Calculated properties

formula; space group; system; functional; remark; result; measured
AlGa3Zn2O8; R-3m; neutral O vacancy (VO) (next to 3 Ga and 1 Zn), calculated in a cell of 28 atoms; PBEsol; -; "average outward displacement of the defect's nearest neighbors -0.109 angstrom; maximum displacement of a host atom from its unrelaxed position 0.336 angstrom"; -
(11-20)-oriented Cd2ZnSe2Te surface; P3m1; 4.4-Å-thick slab; HSE06@PBE; -; VBM depth below vacuum 6.2 eV; -
stishovite (SiO2); P42/mnm; (001) surface, 4.0 Å film; PBEsol; -; calculated bandgap energy 2.0 eV; bulk SiO2 (P42/mnm): optical gap 8.75 eV (single crystal, 290 K, optical absorption threshold)
(0 1 0)-oriented Mo3TaTi2 surface; Cmmm; 9.2-Å-thick slab; WC; -; density of states N(E) averaged over approximately EF ± 0.2 eV 1.046 states/eV per atom; -
(0001)-oriented dhcp cobalt metal surface; -; 4.0-Å-thick slab; PBEsol; -; surface energy γ 2.5 J m⁻²; Co (Fm-3m): mean surface energy 2.282 J/m² (high temperature, near melting point)
Mo2C; Pbcn; (010) surface, 12.0 Å film; PBEsol; -; calculated bandgap energy 0.0 eV; bulk Mo2C (alpha-Mo2C, orthorhombic, Pbcn): band gap 0 eV (a metal, no gap)
Ga5InP3As3; Pm; P-site Ge (GeP) (site 2 of 3), 1 of 6 replaced; PBEsol; -; "length of lattice vector a 5.627 angstrom; lattice parameter b 3.973 angstrom; c 12.02 angstrom; mean distance between the dopant and its 4 nearest neighbours 2.420 angstrom; relative change in volume per atom 1.099 %"; -
(1 1 1)-oriented L12 Pt3Sc surface; -; 9.2-Å-thick slab; rev-vdW-DF2; doubtful: it includes the strain energy of another functional's geometry; surface energy γ 2.1 J m⁻²; -